Within r2SCAN, against HSE06's band edges, the point defect Li_{Be} in AlBe15Zn8Mg7CuTe32 [P-42m, #111] is found to have an acceptor energy level EA measured from the top of the valence band of 0.63 eV, a deepest defect level measured from the nearest band edge of 0.63 eV, an acceptor PL peak energy of 2.06 eV and a classical capture barrier of 7.04 eV. Mn2Sr3O8 [R-3m, #166] was studied in r²SCAN, where its net magnetic moment μ equals 0.00 μ_B/atom. Within HSE, In2O3 [Pna21] is found to have a calculated direct gap Eg^dir of 2.54 eV. Experimentally, In2O3 (Ia-3) has an optical gap of 3.7 eV (roughly, the onset of strong absorption, above a weak onset, at an unstated temperature). Within r²SCAN, Al4GeC4 [Pnnm, #58] is found to have a density ρ of 3.64 g/cm³, a decomposition energy (negative if stable) of 134 meV atom⁻¹ and a crystal binding energy relative to isolated atoms of 5.45 eV atom⁻¹. Within r²SCAN, TiAl2Li2Si3O12 [P21, #4] is found to have a decomposition energy (negative if stable) of 46 meV atom⁻¹ and a crystal binding energy relative to isolated atoms of 6.19 eV atom⁻¹. Within r²SCAN, Al4Pt2Ir4NbTa5Sb2 [C222, #21] is found to have a formation enthalpy of -0.73 eV atom⁻¹. Within r²SCAN, Zr3Sc4RbN8 [P2/m, #10] is found to have a K0 of 180 GPa. In3AsTe3 [I-43m, #217] was studied in r2SCAN+rVV10, where its shear modulus equals 17 GPa and its Young's modulus of elasticity equals 45 GPa. Within r²SCAN, Mo35C4 [I4/mmm, #139] is found to have a volume per atom of 14.7 Å^3/atom. The point defect Be_{Al} in AlTeI [Pnma, #62] was studied in the study of a defect (r2SCAN+rVV10, against HSE06's band edges, with one trapped carrier's self-interaction removed), where its energy of formation of the defect with the Fermi energy at the gap centre, in the growth limit that favours it equals 0.65 eV. NiHf3Sb7 [Pnma, #62] (compare: mixture) was studied in BEEF-vdW, where its DFT formation energy E_form (BEEF-vdW) equals -0.321 eV atom⁻¹, its BEEF-vdW ensemble standard deviation of the formation energy equals 0.211 eV atom⁻¹, its ensemble spread of the energy of decomposition into competing phases equals 64 meV atom⁻¹ and its proportion of ensemble members predicting it to be more stable than the competing-phase mixture equals 35 %. Sr3BaTe4 [Pm-3m, #221] was studied in HSE, where its net magnetic moment μ equals 0.00 μ_B/atom. WNb11Ga3MnO36 [P1, #1] was studied in r²SCAN, where its volume per atom equals 11.8 Å^3/atom. Within HSE, AlBe2CuS4 [I-4, #82] is found to have a calculated Eg of 3.45 eV. Within r2SCAN+rVV10, AlB2 [P6/mmm, #191] is found to have a K0 of 195 GPa. Experimentally, it has a bulk modulus of 170 GPa. Within r²SCAN, Pd20Mg3Si6(111) [Fm-3m, #225] is found to have an adsorption energy of the undissociated H2 molecule with the r²SCAN meta-GGA of -0.32 eV.